First-principles data

Ca2Ir5Si4 (Fmmm) by r²SCAN => ε2^inter(0.5 eV) 63, ε2^inter(0.75 eV) 30, ε2^inter(1 eV) 22, ε2^inter(1.25 eV) 22, ε2^inter(1.5 eV) 16, ε2^inter(2 eV) 13
La3Pd4Sn4 (Immm) by r²SCAN => La 5d projected DOS at the Fermi level (states/eV per La atom) 0.88, La 4f projected DOS at the Fermi level (states/eV per La atom) 0.12, Pd 4d projected DOS at the Fermi level (states/eV per Pd atom) 0.18, Sn 5s projected DOS at the Fermi level (states/eV per Sn atom) 0.069, Sn 5p projected DOS at the Fermi level (states/eV per Sn atom) 0.42
TaReSi (Ima2, no. 46) by r²SCAN => modulus of rigidity 124 GPa, Young's modulus 324 GPa, Poisson's ratio 0.30, ρ_calc 14.7 g/cm3, bulk modulus 271 GPa, universal anisotropy 0.70
PtSe2F (P-1) by HSE06 => theoretical direct band gap 1.33 eV, theoretical band-gap energy (incl. SOC) 0.64 eV, theoretical minimum direct band gap with spin-orbit coupling 1.26 eV
HfIrAuZn (I-4m2, no. 119) by r²SCAN => free-carrier plasma frequency 1.69 eV, r.m.s. Fermi speed 3.73 ×10⁵ m/s, bulk resistivity × electron mean free path 76.8 ×10⁻¹⁶ Ω m², minimum plasma frequency 1.54 eV, ħω_p (max) 1.76 eV, figure of merit ρλ along the optimal transport axis 74.8 ×10⁻¹⁶ Ω m²
MnSnF4 (I41md, no. 109) by r2SCAN+U => E_form -2.58 eV atom⁻¹
Sr2Pd3AlGe4 (P-4m2) by r²SCAN => atomic volume 19.9 Å³/atom
RbSrF3 (P4/mbm, no. 127) by r²SCAN => E_form -3.64 eV atom⁻¹
Fr2AgScF6 (Fm-3m, no. 225) by r²SCAN => theoretical band gap 4.11 eV
LuB6O9(OH)3 (R3c, no. 161) by r²SCAN => occupation n_2p per B atom 1.1, centroid of the occupied B 2p PDOS (E_VBM = 0) -5.01 eV, occupation n_2p per O atom 4.9, centroid of the occupied O 2p PDOS (E_VBM = 0) -3.02 eV
MgSn2O5 (Cmcm), 119Sn Mössbauer spectrum by r²SCAN => Sn isomer shift relative to CaSnO3 or SnO2 0.14 mm/s, Sn Mössbauer ΔEQ 0.45 mm/s, EFG Vzz (Sn) -5.21 ×10²¹ V/m², EFG asymmetry parameter η at the Sn site 0.57
Sc3Ir2In3 (P-62m) by r²SCAN => E_form -0.75 eV atom⁻¹
ordered Y2CTe0.5S0.5 (P-6m2, no. 187) by r²SCAN => width of the energy range where the principal components of Re ε differ in sign 0.16 eV, mean ε2 over 800–2500 nm (interband only, no Drude term) 4.6
β-Ag2CdI4 (I-42m, no. 121) by r2SCAN+rVV10 => in-plane (ab) electron effective mass 0.26 mₑ, effective electron mass in the c direction 0.31 mₑ
CaLaAu2Zn2 (P-3m1, no. 164) by r²SCAN => EFG Vzz (Ca) -0.92 ×10²¹ V/m², EFG asymmetry parameter η at the Ca site 0.00, magnitude of the Ca quadrupole coupling constant 0.911 MHz, highest-frequency Ca NQR line 0.195 MHz, EFG Vzz (La) -5.73 ×10²¹ V/m², EFG asymmetry parameter η at the La site 0.00
ordered Cs0.5Li0.5YS2 (Cmcm, no. 63) by r2SCAN+rVV10 => EFG Vzz (Cs) -4.82 ×10²¹ V/m², EFG asymmetry parameter η at the Cs site 0.70, magnitude of the Cs quadrupole coupling constant 0.399 MHz, highest-frequency Cs NQR line 0.081 MHz, EFG Vzz (Li) -0.086 ×10²¹ V/m², EFG asymmetry parameter η at the Li site 0.18
Y2In3PuTe6 (C2/m, no. 12) by r2SCAN+rVV10 => energy offset ΔE to the next same-spin valence band 0.52 eV
Y2CuAuSi2 (P-6m2) by r²SCAN => shortest Au–Si bond length 2.41 Å, shortest Cu–Si bond length 2.41 Å, shortest Y–Si bond length 3.07 Å
MgV3O(PO4)3 (P21/m, no. 11) by r2SCAN+U => shortest P–O bond length 1.51 Å, shortest V–O bond length 1.86 Å, shortest Mg–O bond length 2.12 Å
HfSe3 (Cmcm, no. 63) by HSE06 => theoretical direct band gap 1.22 eV, theoretical band-gap energy (incl. SOC) 0.73 eV, theoretical minimum direct band gap with spin-orbit coupling 1.15 eV; vs measured: HfSe3 (P21/m): band gap 1.02 eV
CaLaMg2Au4 (R-3m) by r²SCAN => shortest Mg–Au bond length 2.78 Å, shortest Ca–Au bond length 3.02 Å, shortest La–Au bond length 3.14 Å
Sr2Ir2GaSn3 (Cm, no. 8) by r²SCAN => DOS at EF with SOC 0.47 per eV per atom
FeNi14Pd (Amm2) by HSE06 => theoretical band gap 0.00 eV
CrPd2Au6 (C2/m, no. 12) by r²SCAN => theoretical band gap 0.00 eV
E-phase TiNiSi by r²SCAN => EFG Vzz (Ti) -2.23 ×10²¹ V/m², EFG asymmetry parameter η at the Ti site 0.00, magnitude of the Ti quadrupole coupling constant 13.3 MHz, highest-frequency Ti NQR line 2.86 MHz, EFG Vzz (Ni) 1.55 ×10²¹ V/m², EFG asymmetry parameter η at the Ni site 0.51
MnAu6Sn (C2/m, no. 12) by r²SCAN => mean Bader basin volume V_Bader of Mn 11.3 Å^3, mean Bader basin volume V_Bader of Au 19.2 Å^3, mean Bader basin volume V_Bader of Sn 17.1 Å^3
CoPdGa2 (P4/mmm, no. 123) by r²SCAN => magnitude of the Pd quadrupole coupling constant 7.33 MHz, highest-frequency Pd NQR line 2.20 MHz, EFG Vzz (Ga) 0.69 ×10²¹ V/m², EFG asymmetry parameter η at the Ga site 0.00, magnitude of the Ga quadrupole coupling constant 2.87 MHz, highest-frequency Ga NQR line 1.43 MHz
WRhPd (Cmcm, no. 63) by r²SCAN => Re εr at 633 nm wavelength 6.7, absorptive part ε2 of the complex permittivity for 633 nm light 33
KAgNpBr6 (P-31c) by r2SCAN+rVV10 => average electron effective mass 17.00 mₑ
Fe7Co (Immm, no. 71) by r²SCAN => dip position in the reflection spectrum 410 nm, reflectance at the dip 49 %
La2YCuS5 (Pnma) by HSE06 => theoretical direct band gap 1.52 eV, theoretical band-gap energy (incl. SOC) 1.51 eV
SrTb2Se4 (Pnma) by r2SCAN+rVV10 => density-of-states mass of conduction electrons 0.57 mₑ, effective density of states for electrons at T = 300 K 1.1e+19 cm^-3, spacing of the two lowest CBs 0.23 eV, effective mass of holes 0.73 mₑ, density-of-states mass md* for holes 1.1 mₑ, effective density of states for holes at T = 300 K 3.1e+19 cm^-3